PBEsol run on trigonal Na2GeO3 [P3_1] finished: shear elastic modulus = 18 GPa, E-modulus = 49 GPa
HSE06 run on MgGeO3 ilmenite finished: calculated bandgap = 6.0 eV [experiment: MgGeO3 (Pbca): optical gap 5.68 eV (polycrystal, 295 K, diffuse reflectance)]
HSE06 run on KNdCuWO6 [P21/m] (remark: 4f levels left out) finished: calculated E_g^dir = 3.90 eV
HSE06 run on Mg17RuMo6O36 [P1] finished: volume = 10 A^3/atom
DD-r²SCANH with spin-orbit coupling run on trigonal KAlW2O8 [P-3m1] finished: difference between the lowest direct and fundamental band gaps (E_dir − E_g) in DD-r2SCANH = 0.00 eV
an optimally tuned hybrid with spin-orbit coupling run on orthorhombic SiOSe [Pnma] finished: calculated bandgap = 5.3 eV
r2SCAN run on monoclinic Fe2Al2Ge (010) surface [C2/m] finished: work function = 4.5 eV
DD-RSH-CAM with spin-orbit coupling run on tetragonal BaSrCaH2S2 [I4mm] finished: calculated bandgap = 4.4 eV
r²SCAN+rVV10 run on monoclinic NaLiV2Mo2O12 [C2/m] (remark: the magnetic order is undecided) finished: site magnetic moment (max.) = 0.13 Bohr magnetons, saturation magnetic polarisation J_s = 0.02 T, abs(P(E_F)) = 9 %
r2SCAN run on zinc-blende LaN finished: heat of formation = -1.4 eV/atom [experiment: LaN (Fm-3m): formation enthalpy -303 kJ/mol (298 K)]
r2SCAN run on monoclinic In4Sn3Ta3S20 [Pm] (remark: the magnetic order is undecided) finished: site magnetic moment (max.) = 0.14 Bohr magnetons, saturation magnetic polarisation J_s = 0.01 T, abs(P(E_F)) = 44 %, ferromagnetic stabilization energy relative to the lowest competing magnetic order = 2 meV per magnetic atom
r2SCAN run on WSi2N4 [P63/mmc], neutral N vacancy finished: net magnetic moment of the vacancy supercell relative to the pristine supercell = 1 Bohr magnetons
r²SCAN+rVV10 run on La32RuBi15Sb15Te [Pm-3m] finished: bulk modulus = 56 GPa
r²SCAN+rVV10 run on AcWN3 [R3c] finished: bulk modulus = 178 GPa
HSE06 run on triclinic Sr3Lu(BO3)3 [P1] finished: heat of formation = -3.0 eV/atom
r2SCAN run on monoclinic La6Ac2O10NF [P2/m] finished: theoretical density = 7.17 g/cm3, formation energy with respect to competing phases = 27 meV/atom, cohesive energy of the solid = 6.73 eV/atom